Calculated properties

[PET-OMat-S (machine-learned potential)] α-titanium (P63/mmc): shear modulus (Hill average) = 60.14 GPa, Young's modulus (Hill average) = 152.1 GPa, elastic constant C11 = 196.0 GPa, elastic constant C12 = 45.69 GPa, elastic constant C13 = 71.55 GPa, elastic constant C33 = 202.3 GPa [experiment: shear modulus 43.8 GPa (293 K, isotropic aggregate), Young's modulus 116 GPa (ultrasonic pulse-echo), C11 162.4 GPa (hcp, single crystal, 298 K), C12 92 GPa (hcp, single crystal, 298 K), C13 69 GPa (hcp alpha, single crystal, ultrasonic), C33 181 GPa (hcp)]
[DFT (PBE)] AlIn2P3 (I-4m2): shear modulus (Hill average) = 35.76 GPa, Young's modulus (Hill average) = 91.06 GPa, elastic constant C11 = 122.8 GPa, elastic constant C12 = 28.04 GPa, elastic constant C13 = 50.86 GPa
[DFT (PBEsol)] As2In3P (P3m1) (remark: doubtful: the k-mesh, or the interpolation on it, may be too coarse): shear modulus (Hill average) = 24.80 GPa, Young's modulus (Hill average) = 65.25 GPa, elastic constant C11 = 96.30 GPa, elastic constant C12 = 45.86 GPa, Poisson's ratio (Hill average) = 0.316, Vickers hardness (empirical estimate) = 3.745 GPa
[Stillinger-Weber (force field)] Cd5SSe4 (R3m): shear modulus (Hill average) = 32.99 GPa, Young's modulus (Hill average) = 82.49 GPa, elastic constant C11 = 101.7 GPa, elastic constant C12 = 33.40 GPa, elastic constant C13 = 29.87 GPa, elastic constant C33 = 105.3 GPa
[PET-OMat-S (machine-learned potential)] FeMo2 (P-3m1), P-3m1 order with 67% unlike pairs: shear modulus (Hill average) = 63.43 GPa, Young's modulus (Hill average) = 172.7 GPa, elastic constant C11 = 317.4 GPa, elastic constant C12 = 159.8 GPa, elastic constant C13 = 142.5 GPa, elastic constant C33 = 345.6 GPa
[PET-OMat-S (machine-learned potential)] Pd3Ag3Sn2 (Pmm2): shear modulus (Hill average) = 26.25 GPa, Young's modulus (Hill average) = 72.82 GPa
[PET-OMAD-S (machine-learned potential)] GaAs (gallium arsenide) (P63mc), on the lattice of InAs: shear modulus (Hill average) = 27.77 GPa, Young's modulus (Hill average) = 57.10 GPa, elastic constant C11 = 58.63 GPa, elastic constant C12 = 3.57 GPa, elastic constant C13 = -1.60 GPa, elastic constant C33 = 63.43 GPa [experiment: unstrained GaAs (F-43m): Young's modulus 116 GPa; unstrained GaAs (zincblende, F-43m): shear modulus 48.8 GPa (isotropic polycrystal average)]
[DFT (PBEsol)] Hg2MgSTe2 (Imm2) (remark: doubtful): shear modulus (Hill average) = 13.16 GPa, Young's modulus (Hill average) = 35.93 GPa, Poisson's ratio (Hill average) = 0.365, longitudinal speed of sound in a polycrystal = 3.091 km/s, transverse speed of sound in a polycrystal = 1.426 km/s, elastic Debye temperature = 153.1 K
[MACE-MPA-0 (machine-learned potential)] Co6Ge5SiTi (P6mm): shear modulus (Hill average) = 91.23 GPa, Young's modulus (Hill average) = 236.0 GPa, elastic constant C11 = 303.6 GPa, elastic constant C12 = 127.5 GPa, elastic constant C13 = 115.5 GPa, elastic constant C33 = 399.6 GPa
[rigid-ion Morse (force field)] AlLiO6Sn2 (R3): shear modulus (Hill average) = 72.71 GPa, Young's modulus (Hill average) = 190.9 GPa, elastic constant C11 = 315.1 GPa, elastic constant C12 = 118.5 GPa, elastic constant C13 = 94.92 GPa, elastic constant C33 = 287.0 GPa
[PET-OMAD-S (machine-learned potential)] AsGaInP (Pmm2): shear modulus (Hill average) = 32.07 GPa, Young's modulus (Hill average) = 82.47 GPa
[rigid-ion Morse (force field)] O6SnSr2Ti (P4/mmm): shear modulus (Hill average) = 94.50 GPa, Young's modulus (Hill average) = 237.3 GPa, elastic constant C11 = 297.2 GPa, elastic constant C12 = 84.85 GPa, elastic constant C13 = 105.3 GPa, elastic constant C33 = 270.0 GPa